zinc blende beryllium telluride by DFT (r2SCAN) => volume 22.6 Å³ per atom
WIrO$_{4}$ (No. 65) by DFT (PBE) => volume 11.3 Å³ per atom
Ca$_{2}$MgNi$_{3}$H$_{9}$ (No. 164) by revPBE => volume 8.5 Å³ per atom
monoclinic barium bismuthate (No. 12) by DFT (LDA) => volume 15.9 Å³ per atom; vs measured: volume = 16.51 Å³/atom (diffraction)
M-yttrium tantalate (No. 15) by SevenNet-l3i5 (machine-learned potential) => volume 12.6 Å³ per atom; vs measured: YTaO4 (P2/c): volume = 12.21 Å³/atom (diffraction)
Ni$_{2}$RhTe$_{4}$ (No. 12) by MACE-MPA-0 (machine-learned potential) => volume 21.5 Å³ per atom
ordered CaCl$_{1.5}$Br$_{0.5}$ (No. 187) by PET-OMAD-S (machine-learned potential) => volume 34.2 Å³ per atom
KNaGeAs$_{2}$ (No. 5) by PET-OMAD-S (machine-learned potential) => volume 27.8 Å³ per atom
Janus SnSSe (P3m1) by PBE+D3(BJ) => volume 23.9 Å³ per atom
Ba$_{3}$SrIn$_{4}$O$_{10}$ (No. 1) by SevenNet-0 (machine-learned potential) => volume 17.3 Å³ per atom
SrCd$_{2}$As$_{2}$ (No. 164) by PET-OMat-S (machine-learned potential) => volume 26.5 Å³ per atom
NaLi$_{2}$Sc$_{3}$N$_{3}$Cl$_{3}$ (No. 8) by DFT (PBEsol) => volume 14.7 Å³ per atom
CoZn (No. 191) by DFT (PBE) => volume 14.5 Å³ per atom
YSc$_{3}$O$_{6}$ (No. 146) by DFT (LDA) => volume 11.8 Å³ per atom
SnGeSi (No. 8) by DFT (LDA) => volume 25.1 Å³ per atom
CoNiGeSi (No. 25) by DFT (r2SCAN) => volume 11.9 Å³ per atom
Mg5SSe3Te (Imm2) by SevenNet-l3i5+D3(BJ) (machine-learned potential) => volume 26.3 Å³ per atom
Ta$_{5}$Sb$_{3}$As (No. 8) by PET-OMAD-S (machine-learned potential) => volume 19.9 Å³ per atom
AuNiSn (I4/mmm) by PET-OMat-S (machine-learned potential) => volume 17.9 Å³ per atom
ZrSi$_{4}$GeN$_{8}$ (No. 82) by PET-MAD-S 1.6 (machine-learned potential) => volume 10.7 Å³ per atom
ScCl3 (R-3) by PET-MAD-S 1.6+D3(BJ) (machine-learned potential) => volume 25.8 Å³ per atom; vs measured: volume = 26.11 Å³/atom (293 K, diffraction)
SrCaOsH6 (F-43m) by DFT (PBE) => volume 11.5 Å³ per atom
ordered Mg$_{0.8}$Zn$_{0.2}$O (No. 71) by MACE-MPA-0 (machine-learned potential) => volume 9.7 Å³ per atom
Fe$_{6}$Co$_{5}$Ni (No. 65) by PET-OMat-S (machine-learned potential) => volume 11.5 Å³ per atom
LaCuOSe (lanthanum copper oxyselenide) (No. 129) by MACE-MPA-0 (machine-learned potential) => volume 18.4 Å³ per atom; vs measured: volume = 18.19 Å³/atom (diffraction)
ScAlO3 (R32) by DFT (PBEsol) => volume 10.1 Å³ per atom; vs measured: ScAlO3 (Pnma): volume = 9.30 Å³/atom (293 K, diffraction)
LaAuO2 (R-3m) by DFT (PBE) => volume 19.8 Å³ per atom
Cu2O (Pn-3m) by DFT (PBEsol) => volume 12.8 Å³ per atom; vs measured: volume = 12.97 Å³/atom (diffraction)
CsKPdBr$_{4}$ (No. 47) by PET-OMAD-S (machine-learned potential) => volume 37.0 Å³ per atom
BaSrPt$_{2}$Sb$_{6}$ (No. 38) by DFT (PBE) => volume 28.2 Å³ per atom
YTeCl (No. 186) by PET-OMat-S (machine-learned potential) (remark: doubtful: it relaxed to a cell whose proportions differ from the given one's by over 8%) => volume 35.5 Å³ per atom
3R-CaSi2 (R-3m) by DFT (PBEsol) => volume 22.0 Å³ per atom; vs measured: CaSi2 (P-3m1): volume = 22.25 Å³/atom (diffraction)